DFT results

CeB6 (Pm-3m)
functional: DFT-LDA
formation enthalpy: -0.49 eV per atom
measured: formation enthalpy -351.6 kJ/mol, or -0.5206 eV/atom (298 K)

tetragonal YLF
functional: vdW-DF-cx
formation enthalpy: -3.84 eV per atom

t-zirconia
functional: DFT (PBEsol)
formation enthalpy: -3.50 eV per atom
measured: ZrO2 (monoclinic, P21/c): formation enthalpy -1080 kJ/mol (298 K)

BeAl6O10 (P21/c)
functional: BEEF-vdW
formation enthalpy: -3.00 eV per atom
measured: BeAl6O10 (phase not stated): formation enthalpy -1344.9 kcal/mol (298 K)

chromium aluminum carbide MAX phase
functional: LAK
formation enthalpy: 0.00 eV per atom

CaZn2 (Imma)
functional: r2SCANh
formation enthalpy: -0.30 eV per atom
measured: formation enthalpy -22.5 kcal/mol (298 K)

C15 LaPt2 (Fd-3m)
functional: MACE-MPA-0 (a learned potential that was trained on PBE), at its own relaxed structure and not DFT's
formation enthalpy: -1.09 eV per atom

BiO(IO3) (bismuth oxyiodate) (Pca21)
functional: PBE+D3
formation enthalpy: -0.82 eV per atom

PtTe (R-3m)
functional: vdW-DF-cx
formation enthalpy: -0.31 eV per atom

Pb2Pd (I4/mcm)
functional: r2SCAN+rVV10, corrected for spin-orbit coupling
formation enthalpy: -0.20 eV per atom

CrC6O6 (chromium hexacarbonyl) (Pnma)
functional: BEEF-vdW
formation enthalpy: -0.81 eV per atom

NaCl-type sodium iodide
functional: revPBE+D3
formation enthalpy: -1.34 eV per atom
measured: formation enthalpy -287.7 kJ/mol (compiled standard enthalpy)